Calculated properties

When hexagonal ZrCuAl in P63/mmc (using the TiCuAl cell parameters) is calculated with vdW-DF3-opt1, the density of states within about 0.2 eV of the Fermi level is 0.684 states/eV per atom. When Hf3Te2 in I4/mmm is calculated with optB88-vdW, the density of states within about 0.2 eV of the Fermi level is 0.510 states/eV per atom. We ran DFT-PBEsol on Sc8S5O7 in C2 and found that its volume is 15.8 Å³/atom. Experiment gives LaCo2B2 (I4/mmm) a band gap of 0 eV (metallic, no gap). We ran DFT (r2SCAN) on tetragonal LaCo2B2 in I4/mmm and found that its computed band gap is 0.00 eV. We ran SG4 on cubic YPd7 in Fm-3m and found that its bulk modulus is 171 GPa. When MgTl2SiSe4 in I-42m is calculated with GLLB-SC, the electron effective mass is 0.35 m_e. In experiments on BaSe3 (P-421m), the thermal conductivity is 1.07 W/(m K) (polycrystal, 295 K, total thermal conductivity of a semiconductor). When tetragonal BaSe3 in P-421m is calculated with DFT (r2SCAN), the lowest optical phonon at the zone centre (negative if imaginary) is 57.73 cm⁻¹, the mean lattice thermal conductivity at 300 K is 1.031 W/(m K), the lattice thermal conductivity across the c axis at 300 K is 1.066 W/(m K), the lattice thermal conductivity along the c axis at 300 K is 0.963 W/(m K) and the mean lattice thermal conductivity at 300 K with a single isotope of each element is 1.036 W/(m K). When monoclinic Sc2MoAl2Ga in C2/m (+5.4% shear deformation between [010] and [100]) is calculated with hybrid DFT (HSE06) (remark: without LO-TO splitting), the highest zone-center phonon is 434 cm-1. We ran hybrid DFT (HSE06) on BaP3 in C2/m and found that its computed band gap is 1.20 eV. We ran PET-OMAD-S (machine-learned potential) on rhombohedral CdZnSeTe in R3m (under biaxial strain of +1.6% in the (10-10) plane, other dimensions fixed) and found that its energy relative to the unstrained cell is 4.905 meV/atom and its mean in-plane stress, positive in tension is 1.698 GPa. When monoclinic BaSrCa3Te5 in Cm is calculated with DFT-PBEsol, the lowest optical phonon at the zone centre (negative if imaginary) is 53.69 cm⁻¹, the mean electronic relative permittivity is 6.681 and the long-wavelength refractive index (mean over directions) is 2.585. We ran r2SCAN+D3(BJ)-ATM on tetragonal BaMg2CdGa in I4mm and found that its formation energy is -0.30 eV/atom. We ran DFT (LDA) on hexagonal ZnP2 in P63/mmc and found that its lowest optical phonon at the zone centre (negative if imaginary) is 65.10 cm⁻¹. When orthorhombic In2AsSb in Pmn21 is calculated with DFT-PBEsol (remark: without LO-TO splitting), the highest zone-center phonon is 210 cm-1. We ran r2SCAN+rVV10 on trigonal HfTi2Se6 in P-31m and found that its lattice constant a is 6.270 Å, its lattice constant c is 6.121 Å, its density is 5.961 g/cm³, its mean distance to the nearest neighbour is 2.575 Å and its mean distance from Ti to its 6 nearest neighbours is 2.566 Å. We ran DFT-PBEsol on hexagonal RbAlSi in P63/mmc and found that its elastic constant C33 is 45.40 GPa, its elastic constant C44 is 12.76 GPa, its Poisson's ratio (Hill average) is 0.221, its longitudinal speed of sound in a polycrystal is 4.956 km/s, its transverse speed of sound in a polycrystal is 2.967 km/s and its elastic Debye temperature is 315.6 K. We ran DFT (r2SCAN) on rhombohedral Cs4ZnP2 in R-3m and found that its electron effective mass is 0.32 m_e. We ran DFT (LDA) on orthorhombic RbKAuSb in Ama2 (remark: doubtful: it includes the strain energy of another functional's geometry) and found that its formation energy is -0.47 eV/atom. We ran DFT (LDA) on monoclinic Mg2Ge2AsP3 in C2 and found that its hole mass (harmonic mean over directions) is 0.236 m_e and its energy of mixing from MgGeP2 and MgGeAs2 in the I-42d structure is 2.797 meV/atom. When trigonal Sn2SiC in P3m1 (uniaxial [0001] strain of +2%, laterally clamped) is calculated with mBEEF, the density of states within about 0.2 eV of the Fermi level is 0.122 states/eV per atom, the energy relative to the unstrained cell is 4.033 meV/atom and the uniaxial stress, positive in tension is 3.626 GPa. When rhombohedral SrCaTe2 in R-3m is calculated with PET-OMAD-S (machine-learned potential), the shear modulus (Hill average) is 23.16 GPa, the Young's modulus (Hill average) is 57.52 GPa, the elastic constant C11 is 65.95 GPa, the elastic constant C12 is 19.48 GPa, the elastic constant C13 is 25.98 GPa and the elastic constant C33 is 59.85 GPa. When tetragonal Nb6Ga2C in P4/mmm is calculated with DFT-PBEsol, the elastic constant C33 is 280.9 GPa, the elastic constant C44 is 92.04 GPa, the Poisson's ratio (Hill average) is 0.367, the longitudinal speed of sound in a polycrystal is 5.654 km/s, the transverse speed of sound in a polycrystal is 2.594 km/s and the elastic Debye temperature is 346.7 K. We ran HISS on L12 NbRu3 in Pm-3m (+2% [001] uniaxial strain) and found that its volume is 14.2 Å³/atom. When monoclinic Ni8SnGe in C2/m is calculated with rVV10 (remark: doubtful), the density of states within about 0.2 eV of the Fermi level is 1.064 states/eV per atom.